{"compound": "Ca2NF", "space_group": "I4_1/amd", "method": "r²SCAN+rVV10", "net magnetic moment [μB/atom]": 0.0}
{"compound": "beta-MoZnO4", "lab value": "band gap = 3.22 eV (wolframite)", "method": "r²SCAN+rVV10", "computed band gap [eV]": 2.5}
{"compound": "NiSe2", "space_group": "P2/m", "lab value": "NiSe2 (Pa-3): volume = 17.65 Å³/atom (diffraction)", "method": "r²SCAN+rVV10", "volume [Å³/atom]": 18}
{"compound": "GaPd2", "space_group": "Pnma", "lab value": "formation enthalpy = -193 kJ/mol (give or take 0.021, by high-temperature direct synthesis calorimetry)", "method": "DFT-r2SCAN", "formation energy [eV/atom]": -0.6}